Within r2SCAN+D3(BJ), HfH$_{2}$Se$_{2}$ (C2/m) is found to have a unit-cell edge length a of 6.487 angstrom, a b lattice parameter of 3.747 angstrom, a ρ of 5.354 g/cm³, a ⟨d$_{NN}$⟩ of 1.895 angstrom and a lattice parameter β (conventional cell) of 90.86 degrees. InGeTe$_{3}$ (R$\bar{3}$) (ε$_{biax}$ = -4.5% in the (0001) plane) was studied in HSE06+D3, where its unit-cell edge length a equals 6.798 angstrom, its cell parameter along the c axis equals 22.40 angstrom, its ρ equals 6.338 g/cm³, its ⟨d$_{NN}$⟩ equals 2.591 angstrom, its shortest bond length from Te to its first coordination sphere equals 2.534 angstrom and its longest Te bond length in the first coordination shell equals 2.534 angstrom. When unstrained InGeTe3 (R-3) is measured, a = 7.086, c = 21.206 Å (single crystal). Within DFT-r2SCAN, Cr$_{5}$B$_{3}$ (I4/mcm) (ε$_{biax}$ = +1.5% in the (001) plane) is found to have a unit-cell edge length a of 5.491 angstrom, a cell parameter along the c axis of 9.773 angstrom, a ρ of 6.591 g/cm³, a ⟨d$_{NN}$⟩ of 2.093 angstrom, a shortest bond length from B to its first coordination sphere of 1.829 angstrom and a longest B bond length in the first coordination shell of 2.443 angstrom. In experiments on unstrained Cr5B3 (Cr5B3 type, I4/mcm), a = 5.46 Å. PbAg$_{8}$ (I4/mmm) was studied in DFT-r2SCAN, where its unit-cell edge length a equals 8.917 angstrom, its cell parameter along the c axis equals 4.184 angstrom, its ρ equals 10.68 g/cm³ and its ⟨d$_{NN}$⟩ equals 2.875 angstrom. Within DFT-HSE06, La$_{4}$Mg$_{4}$N$_{4}$SO$_{3}$ (Cm) (ε$_{biax}$ = +4.5% in the (001) plane) is found to have a unit-cell edge length a of 12.14 angstrom, a b lattice parameter of 8.034 angstrom, a cell parameter along the c axis of 8.175 angstrom, a ρ of 4.577 g/cm³, a ⟨d$_{NN}$⟩ of 2.162 angstrom and a shortest bond length from O to its first coordination sphere of 1.982 angstrom. Ag2SnSbSe4 (P2/m) (-1.2% biaxial strain in the (001) plane) was studied in DFT-r2SCAN, where its unit-cell edge length a equals 6.877 angstrom, its b lattice parameter equals 4.006 angstrom, its cell parameter along the c axis equals 7.118 angstrom, its ρ equals 6.921 g/cm³, its ⟨d$_{NN}$⟩ equals 2.834 angstrom and its shortest bond length from Se to its first coordination sphere equals 2.819 angstrom. Al$_{2}$InN$_{2}$P (P3m1) was studied in DFT-r2SCAN, where its unit-cell edge length a equals 3.482 angstrom, its cell parameter along the c axis equals 8.702 angstrom, its ρ equals 4.139 g/cm³ and its ⟨d$_{NN}$⟩ equals 2.048 angstrom. Within DFT-r2SCAN, HfTi2VO8 (C222) (+0.8% biaxial strain in the (100) plane) is found to have a unit-cell edge length a of 5.375 angstrom, a b lattice parameter of 9.778 angstrom, a cell parameter along the c axis of 5.471 angstrom, a ρ of 5.234 g/cm³, a ⟨d$_{NN}$⟩ of 1.949 angstrom and a shortest bond length from V to its first coordination sphere of 1.917 angstrom. Within DFT-r2SCAN, rhombohedral TiCdO$_{3}$ (under 4 GPa pressure) is found to have a unit-cell edge length a of 5.232 angstrom, a cell parameter along the c axis of 14.74 angstrom, a ρ of 5.938 g/cm³, a ⟨d$_{NN}$⟩ of 1.948 angstrom, a shortest bond length from Cd to its first coordination sphere of 2.210 angstrom and a longest Cd bond length in the first coordination shell of 2.399 angstrom. In the lab, TiCdO3 (E2_2 (ilmenite type), R-3) at ambient pressure shows a = 5.26, c = 14.94 Å. In the lab, TiCdO3 (ilmenite, R-3) at ambient pressure shows a density of 5.8 g/cm³. Within DFT-r2SCAN, AlIr$_{3}$ (I4/mcm) (under 10 GPa pressure) is found to have a unit-cell edge length a of 5.193 angstrom, a cell parameter along the c axis of 8.105 angstrom, a ρ of 18.35 g/cm³, a ⟨d$_{NN}$⟩ of 2.511 angstrom, a shortest bond length from Al to its first coordination sphere of 2.482 angstrom and a longest Al bond length in the first coordination shell of 2.596 angstrom. Within DFT-r2SCAN, Cd$_{2}$Sn$_{2}$Se$_{3}$Te (C2/m) (under 0.5 GPa pressure) is found to have a unit-cell edge length a of 13.86 angstrom, a b lattice parameter of 4.235 angstrom, a cell parameter along the c axis of 7.252 angstrom, a ρ of 6.562 g/cm³, a ⟨d$_{NN}$⟩ of 2.870 angstrom and a shortest bond length from Te to its first coordination sphere of 3.023 angstrom. Within DFT-PBE, RuCrMoB$_{2}$ (Pnnm) is found to have a unit-cell edge length a of 7.382 angstrom, a b lattice parameter of 9.408 angstrom and a cell parameter along the c axis of 2.998 angstrom. Within r2SCAN+D3(BJ), 1T-SiTe$_{2}$ (-2.4% uniaxial deformation along [1$\bar{1}$00]) is found to have a unit-cell edge length a of 3.727 angstrom, a cell parameter along the c axis of 6.759 angstrom, a ρ of 5.671 g/cm³, a ⟨d$_{NN}$⟩ of 2.692 angstrom, a shortest bond length from Si to its first coordination sphere of 2.692 angstrom and a longest Si bond length in the first coordination shell of 2.711 angstrom. As measured, unstrained SiTe2 (CdI2 type, P-3m1) has a density of 4.39 g/cm³ (pycnometry). Within DFT-HSE06, CaZrSiGeO7 (P1) (-0.8% biaxial strain in the (001) plane) is found to have a unit-cell edge length a of 4.749 angstrom, a b lattice parameter of 5.549 angstrom, a cell parameter along the c axis of 5.621 angstrom, a ρ of 4.038 g/cm³, a ⟨d$_{NN}$⟩ of 1.762 angstrom and a shortest bond length from Ca to its first coordination sphere of 2.277 angstrom. BaGe$_{7}$P$_{12}$ (R$\bar{3}$) (ε$_{biax}$ = -1% in the (0001) plane) was studied in DFT-r2SCAN, where its unit-cell edge length a equals 12.59 angstrom, its cell parameter along the c axis equals 9.383 angstrom, its ρ equals 3.934 g/cm³, its ⟨d$_{NN}$⟩ equals 2.300 angstrom, its shortest bond length from Ge to its first coordination sphere equals 2.285 angstrom and its longest Ge bond length in the first coordination shell equals 2.546 angstrom. As measured, unstrained BaGe7P12 (R-3) has a = 12.631 Å (powder X-ray diffraction). Zn$_{2}$HgMgTe$_{4}$ (Amm2) was studied in DFT-HSE06, where its unit-cell edge length a equals 4.465 angstrom, its b lattice parameter equals 8.901 angstrom, its cell parameter along the c axis equals 12.75 angstrom, its ρ equals 5.677 g/cm³, its ⟨d$_{NN}$⟩ equals 2.710 angstrom and its shortest bond length from Mg to its first coordination sphere equals 2.784 angstrom.